r2SCAN run on Mo3B4 [Immm] finished: cell length a = 3.073 Å, unit-cell parameter b = 3.149 Å, lattice parameter c = 13.89 Å, density ρ = 8.178 g/cm3, average distance from each atom to its closest neighbor = 2.025 Å
PBEsol run on Ca4PbTe5 [I4/mmm] finished: bulk modulus K = 42 GPa
r2SCAN run on ZnHOF [R3m], R3m starting geometry finished: mean atomic volume = 10.1 Å3/atom [experiment: ZnHOF (Pnma): volume 9.38 Å³/atom (diffraction)]
r2SCAN run on WMo [Cmmm], on the lattice of TaMo finished: density of states N(E) averaged over approximately EF ± 0.2 eV = 0.488 states/eV per atom, average vF = 7.677 10⁵ m/s